First-principles data

## AuCK5Se (R3m)
SevenNet-0 (machine-learned potential) results
remark: without LO-TO splitting
highest zone-center phonon frequency: 508 cm-1

## B2NP (P-6m2)
rev-vdW-DF2 results
remark: without LO-TO splitting
highest zone-center phonon frequency: 1339 cm-1

## Ca2O6PbZr (Fm-3m)
PBEsol results
formation energy: -2.39 eV/atom

## cubic BZO (Pm-3m), at a pressure of 3 GPa
LDA results
remark: without LO-TO splitting
highest zone-center phonon frequency: 547 cm-1
measured: BaZrO3 (cubic perovskite, Pm-3m) at ambient pressure: highest zone-centre phonon = 520 cm⁻¹ (ceramic, IR spectroscopy)